compound, space group, case, theory, mean atomic volume [Å^3/atom], observed
tetragonal CaTiO3, I4/mcm, -, rev-vdW-DF2, 11.2, "volume 11.76 Å³/atom (298 K, diffraction)"
ThCe2O6, "I4/mmm, No. 139", -, r²SCAN, 13.8, -
Pd4BaCsAs4, "P4/mmm, No. 123", -, r²SCAN, 24.3, -
trimagnesium diborate (Mg3(BO3)2), "Pnnm, No. 58", -, r²SCAN, 9.3, volume 9.29 Å³/atom (diffraction)
KVO3·H2O, "Pnma, No. 62", -, r²SCAN, 12.5, -
Zr2BI2, "R-3m, No. 166", -, rev-vdW-DF2, 23.9, -
Cs2Pt4CdZn, Pmma, -, PBE, 30.1, -
HgMgSb, "Pnma, No. 62", spin polarisation off, r²SCAN, 25.7, -
Li5NBr2, "Immm, No. 71", -, r²SCAN, 17.2, -
Be4ZrHf2H, "Imm2, No. 44", -, r²SCAN, 13.0, -
CaPdBi, F-43m, -, r2SCAN+rVV10, 25.2, -
W2BaCs2O8, "R-3m, No. 166", -, PBEsol, 19.5, -
Ga3Dy, "Pm-3m, No. 221", -, BEEF-vdW, 19.9, volume 19.48 Å³/atom (diffraction)
Nb3Se2S4, P-6m2, -, PBE, 23.0, -
InScBa2O5, "Pmc2_1, No. 26", -, r²SCAN, 16.0, -
Al2Th, "P6/mmm, No. 191", -, PBE, 23.4, volume 23.13 Å³/atom (diffraction)
columbium (Nb), "Im-3m, No. 229", -, r2SCAN+rVV10, 17.9, volume 18.56 Å³/atom (diffraction)
Th2Ga3, Cmcm, -, PBE, 23.9, -
Sc2CuKTe4, "P2/m, No. 10", -, r2SCAN+rVV10, 28.9, -
Sn2Zr2C, "R-3m, No. 166", -, r²SCAN, 19.8, -
Cu4PdHo, "F-43m, No. 216", -, r²SCAN, 14.2, -
Ta2AlB6, P6/mmm, -, r²SCAN, 8.9, -
W2La2C3, "C2/m, No. 12", -, r²SCAN, 16.5, -
AgInTe2, I-42d, -, r²SCAN, 34.1, volume 33.02 Å³/atom (diffraction)
AcIr4B4, I4/m, -, r²SCAN, 13.5, -
NbCu2KS4, "Ama2, No. 40", -, r²SCAN, 23.6, -
dihafnium selenide (Hf2Se), "P6_3/mmc, No. 194", -, r²SCAN, 20.9, -
CdTa2C, "P6_3/mmc, No. 194", -, r2SCAN+rVV10, 15.3, -
BaY2Pb2, I4/mmm, -, PBE, 36.9, -
ZnK2P2O6, "P-42_1m, No. 113", -, r²SCAN, 14.9, -
LaMgSn, Pnma, -, r²SCAN, 28.4, -
InRe47, "P-62m, No. 189", -, r²SCAN, 14.8, -